DFT results

| crystal | symmetry | case | functional | remark | result | measured |
|---|---|---|---|---|---|---|
| NaLaSn2O6 | R3 | - | HSE12s | doubtful; without LO-TO splitting | highest-frequency Γ mode without LO–TO splitting 803 cm^-1 | - |
| Nb3VCN2 | Immm | - | WC | - | calculated bandgap energy 0.00 eV | - |
| Sr2Pd | I4/mmm | - | GGA-PBEsol | - | lowest ω_opt(Γ) (< 0 if imaginary) 54.78 cm^-1 | - |
| L10 AuCu | P4/mmm | +2% uniaxial strain along [100] | r²SCAN | - | V/N 14.5 Å^3/atom | unstrained AuCu (P4/mmm): volume 14.39 Å³/atom (diffraction) |
| BaV2O6 | Pbam | - | HSE06 | - | calculated bandgap energy 3.53 eV | - |
| Cd5Sn3Se8 | R-3m | +1.5% biaxial strain in the (0001) plane | r²SCAN | without LO-TO splitting | highest-frequency Γ mode without LO–TO splitting 152 cm^-1 | - |
| TaMo3 | Fm-3m | - | r2SCAN+SOC | - | formation energy -0.13 eV atom⁻¹ | - |
| SrYAl4 | F-43m | -1% (110) biaxial strain | HSE06 | - | V/N 21.4 Å^3/atom | - |
| Ca4SiGeO8 | F222 | - | GGA-PBEsol | - | formation energy -2.87 eV atom⁻¹ | - |
| Rb2K2BeP2 | R3m | - | GGA-PBEsol | doubtful | direction-averaged optical dielectric constant 4.484; isotropically averaged refractive index n(λ → ∞) 2.118 | - |
| AlSbO4 | Cmmm | - | HSE06 | - | calculated bandgap energy 3.74 eV | - |
| PbO2 | Pnma | - | SevenNet-0 (machine-learned potential) | - | V/N 14.1 Å^3/atom | PbO2 (P42/mnm): volume 13.87 Å³/atom (diffraction) |